First-principles data

Q: What does r2SCAN+rVV10 give for NbSeBr$_{3}$ in P2/c?
A: The average volume per atom is 28 Å³/atom.
Experimentally, it has a volume of 28.31 Å³/atom (293 K, diffraction).